First-principles data

When HLuO2 [Pmn21] is calculated with PBE, the elastic Debye temperature is 421.9 K. When CdHgZnS3 [P3m1] is calculated with PBEsol, the elastic Debye temperature is 220.8 K. We ran PBE on ScLu2AlO6 [P-6m2] and found that its elastic Debye temperature is 478.6 K. We ran PBE on V2SiC [P4/mmm] and found that its elastic Debye temperature is 616.0 K. We ran PBEsol on CaCuO2 [P4/mmm] and found that its elastic Debye temperature is 556.8 K. We ran r2SCAN on alpha-Zr [P63/mmc] and found that its elastic Debye temperature is 291.1 K. When it is measured, the Debye temperature is 291 K (α (hcp)). When Cd2BeSSe2 [I-4m2] is calculated with PBE, the elastic Debye temperature is 249.5 K. When LiGaO2 [Pna21] is calculated with PBEsol, the elastic Debye temperature is 501.4 K. We ran SevenNet-0 (machine-learned potential) on SnSi7C8 [Pm] and found that its elastic Debye temperature is 803.5 K. When monoclinic HfO2 [P21/c] is calculated with PBE, the elastic Debye temperature is 452.9 K. Measurements on HfO2 (P21/c) find a Debye temperature of 484 K (polycrystal, from elastic constants, from sonic-resonance elastic moduli). When W2CSi [P-6m2] is calculated with r2SCAN, the elastic Debye temperature is 520.6 K. We ran r2SCAN on In2PAs [P-4m2] and found that its elastic Debye temperature is 276.2 K. We ran PBEsol on GaAl3As3Sb [R3m] and found that its elastic Debye temperature is 334.0 K. We ran PBEsol on Co [Fm-3m] and found that its elastic Debye temperature is 529.3 K. In experiments on it, the Debye temperature is 410 K (cubic). When Pb2SbF [P4/mmm] is calculated with RPBE, the elastic Debye temperature is 169.5 K. When WMo [Cmmm] is calculated with EAM (force field), the elastic Debye temperature is 408.9 K. We ran PET-MAD-S 1.6 (machine-learned potential) on rock-salt GaAs [Fm-3m] and found that its elastic Debye temperature is 294.9 K. When GaAs (zincblende, F-43m) is measured, the Debye temperature is 345 K (0 K, from elastic constants). When HgZnS2 [P63mc] is calculated with PBEsol, the elastic Debye temperature is 226.2 K. We ran PBE on CdZn4S5 [I-4m2] and found that its elastic Debye temperature is 289.2 K. We ran PBEsol on PdPtTe2 [P-3m1] and found that its elastic Debye temperature is 175.4 K. When CoGe [Pm-3m] is calculated with PBE, the elastic Debye temperature is 293.2 K. When CoGe (P213) is measured, the Debye temperature is 403 K (calorimetric, T^3 term of the low-temperature heat capacity). We ran PBEsol on La2PbSnO6 [R-3] and found that its elastic Debye temperature is 314.2 K. When TiTaC2 [P4/mmm] is calculated with PBEsol, the elastic Debye temperature is 705.7 K. We ran PET-OMAD-S (machine-learned potential) on InGa3Al2N6 [Cm] and found that its elastic Debye temperature is 603.8 K. We ran PBE on AlSn [P-6m2] and found that its elastic Debye temperature is 217.0 K. We ran MACE-MPA-0 (machine-learned potential) on SnGeSi4 [Cm] and found that its elastic Debye temperature is 325.2 K. When wurtzite GaN [P63mc] is calculated with PBEsol, the elastic Debye temperature is 615.1 K. In the lab, it shows a Debye temperature of 600 K (wurtzite). We ran PBEsol on Fe3Ge [Pm-3m] and found that its elastic Debye temperature is 436.4 K. We ran MACE-MPA-0 (machine-learned potential) on CuAl3 [P4/mmm] and found that its elastic Debye temperature is 352.8 K. When Hf2TaNbN4 [P3m1] (P3m1 order with 10% unlike pairs) is calculated with PET-MAD-S 1.6 (machine-learned potential), the elastic Debye temperature is 553.4 K. When In4PAs2Sb [Cm] is calculated with PET-OMAD-S (machine-learned potential), the elastic Debye temperature is 224.8 K. When GaAl2BAs4 [Pmm2] is calculated with MACE-MPA-0 (machine-learned potential), the elastic Debye temperature is 341.0 K.